Calculated properties

SbScSeTe2 in No. 160, two-dimensional structure, 2L by PBE+D3(BJ) (remark: doubtful) => electron work function 3.27 eV
iridium zinc boride (Ir2ZnB2) in No. 139, (101)-oriented surface, 11.5 Å thick film by GGA-PBEsol => electron work function 4.68 eV
cobalt nickel silicide (CoNiSi4), (100) thin film, ~8 Å slab cut parallel to {110} of the cubic parent structure, with Pt occupying the outermost Co sites by GGA-PBEsol => electron work function 4.87 eV
PbTe, (001) film, about 10 Å thick, with Cd for the outermost Pb by HSE06 (remark: doubtful: this k-mesh is coarse for a metal) => electron work function 5.62 eV
Pd2GeSi in Pmc21, (010) surface, 18.8 Å film by r²SCAN => electron work function 4.35 eV
tantalum diselenide in No. 194, two-dimensional structure, 1 ML by LDA => electron work function 5.65 eV [experiment: TaSe2 (P63/mmc): work function = 5.5 eV (film, 4 layers, in-situ ultraviolet photoemission)]
Ni3Sb in Pmmn, (100) surface, 6.4 Å film by GGA-PBE => electron work function 4.62 eV
molybdenum rhenium sulfide (MoReS4) in No. 12, two-dimensional structure, 2L by rev-vdW-DF2 => electron work function 4.55 eV